Simulation summary

1. SnTe (tin monotelluride) in R3m: HSE06 calculated lowest direct bandgap 0.514 eV [lab value: SnTe (rock salt, Fm-3m): band gap = 0.18 eV]
2. Be3S2Se2Zn in R3m, under biaxial strain of -1.5% in the (0001) plane: B1WC calculated lowest direct bandgap 3.595 eV
3. AlCdLiTe3 in Cm: HSE06 calculated lowest direct bandgap 2.181 eV
4. MgS2Te2Zn3 in C2, uniaxially strained by +1.6% along [100]: HSE06 calculated lowest direct bandgap 2.619 eV, strain energy 1.100 meV per atom, uniaxial stress σ (positive in tension) 0.891 GPa